We ran HISS on FeS₅Ta₂Te (Cm) and found that its highest spin moment of any atom is 2.538 Bohr magnetons.

When PuSe₂ (P4/nmm) is calculated with DFT (LDA) (remark: doubtful: it includes the strain energy of another functional's geometry), the formation energy is -1.33 eV/atom.

We ran PET-OMat-S (machine-learned potential) on Co₃IrMo₄ (Pmm2) and found that its cell volume per atom is 13.5 Å³/atom.

When Co₄FeZr (F-43m) (biaxially strained by -3.6% in the (001) plane, cell otherwise fixed) is calculated with hybrid DFT (HSE06), the density of states within about 0.2 eV of the Fermi energy is 0.381 states/eV per atom, the degree of spin polarisation around E_F is -15.14 % and the highest spin moment of any atom is 3.206 Bohr magnetons.

We ran hybrid DFT (HSE06) on Co3Pt3Cu (Cm) (+2.25% shear strain between [001] and [010]) (remark: doubtful: the run may have ended in a false, metastable or unconverged electronic or spin state) and found that its net magnetic moment μ is 0.98 μ_B/atom.

We ran HSE12s on Al₃AsInPSb₂ (I2₁2₁2₁) and found that its calculated smallest valence-to-conduction band gap at the same k-point is 1.643 eV.

When Rb4NaInLi2Te4 (I-42m) is calculated with DFT-PBEsol, the cell volume per atom is 35.4 Å³/atom.

When ordered In₀.₇₅Ga₀.₂₅P (Amm2) (under biaxial strain of +0.75% in the (001) plane) is calculated with DFT (r2SCAN), the average electron effective mass is 0.09 m_0.

We ran PET-OMat-S (machine-learned potential) on As₂CePd (P4/nmm) (remark: without LO-TO splitting) and found that its top zone-centre optical mode is 191 cm-1.

When Heusler Ru₂SiTi is calculated with DFT-PBEsol, the cell volume per atom is 13.1 Å³/atom.

When LaO₆PtSb (P-31m) is calculated with hybrid DFT (HSE06), the calculated band-gap energy is 2.52 eV.

We ran vdW-DF-C09 on Au₂BaMg₂ (I4/mmm) and found that its density of states within about 0.2 eV of the Fermi energy is 0.468 states/eV per atom.

When CoPd3 (alloy, Fm-3m) is measured, the ordered moment is 2 μB (for Co, neutron diffuse scattering). We ran DFT (r2SCAN) on CoPd3 (Cmmm) and found that its density of states within about 0.2 eV of the Fermi energy is 0.965 states/eV per atom, its Fermi-surface average of v_F is 3.376 10⁵ m/s, its degree of spin polarisation around E_F is -64.94 % and its highest spin moment of any atom is 2.297 Bohr magnetons.

When L12 Pd₃Sc is calculated with HSE12s, the calculated band-gap energy is 0.00 eV.

When MgCdSi2As4 (Aem2) is calculated with TASK (remark: doubtful: the gap is so narrow that the bands may be inverted), the hole effective mass (harmonic mean over directions) is 0.519 m_0.

We ran DFT (r2SCAN) on Ag₂Cs₃I (P4/mmm) and found that its formation energy is -0.56 eV/atom.

We ran DFT-PBEsol on IrO₆RbSb (P312) and found that its density of states within about 0.2 eV of the Fermi energy is 0.653 states/eV per atom, its degree of spin polarisation around E_F is 35.95 % and its highest spin moment of any atom is 0.760 Bohr magnetons.

Measurements on unstrained S3Zr (monoclinic, P21/m) find an optical gap of 2.17 eV (single crystal, optical transmission). We ran DFT (r2SCAN) on S₃Zr (Cmcm) (uniaxial strain ∥ [001]: +1.5%) and found that its calculated band-gap energy is 1.40 eV.

When BTa₂ (I4/mcm) (under biaxial strain of +1.5% in the (001) plane) is calculated with DFT (r2SCAN), the ε_zz (z normal to the (001) plane) is -1.043 %.

When BaIO₆Rh (P312) (pressurized to 5 GPa) is calculated with r2SCAN+rVV10, the hole effective mass (harmonic mean over directions) is 3.841 m_0.

When Cu₂Ga₂Sr (P4/nmm) is calculated with DFT (LDA), the density of states within about 0.2 eV of the Fermi energy is 0.464 states/eV per atom.

We ran DFT (r2SCAN) on AuCu₃Sr₄ (Pmm2) (using the Ca₄AuCu₃ cell parameters) and found that its density of states within about 0.2 eV of the Fermi energy is 0.529 states/eV per atom.

We ran PBEsol+SOC on CoCr₂Se₄ (C2/m) and found that its calculated band-gap energy is 0.00 eV.

We ran HSE12 on CdClSbTe₂ (C2/m) and found that its calculated band-gap energy is 1.64 eV.

Experiment gives Nb12O29 (C2/m) a volume of 13.96 Å³/atom (diffraction). When m-Nb₁₂O₂₉ is calculated with SevenNet-l3i5 (machine-learned potential), the cell volume per atom is 14.7 Å³/atom.

We ran PET-OMat-S (machine-learned potential) on Au₃Fe₂Ir₄ (C2/m) and found that its lowest q = 0 optical phonon frequency ν_opt (minus sign if imaginary) is 64.32 cm-1.

When TiZr2C2 (Immm) (+3% biaxial strain in the (001) plane) is calculated with HSE12, the cell volume per atom is 14.9 Å³/atom.

When Al₃Cu₂Gd (P6/mmm) is calculated with PET-OMat-S (machine-learned potential), the lowest q = 0 optical phonon frequency ν_opt (minus sign if imaginary) is 118.0 cm-1.

When BaRh₃Sn₂ (P6/mmm) is calculated with PBEsol+DMFT, the largest long-lived d-shell local moment in the paramagnetic state is 0.049 Bohr magnetons, the maximum instantaneous local moment of a d shell is 1.098 Bohr magnetons and the mass enhancement factor is 1.096.

We ran SevenNet-0 (machine-learned potential) on CoNi₃Pt₄Si₄ (Pm) (under biaxial strain of -1.5% in the (001) plane) and found that its cell volume per atom is 12.8 Å³/atom.

We ran SCAN+rVV10 on FeP₂Pt (P2₁/m) and found that its net magnetic moment μ is 0.11 μ_B/atom.

We ran TM on FeNbSb (P6₃mc) and found that its formation energy is -0.22 eV/atom.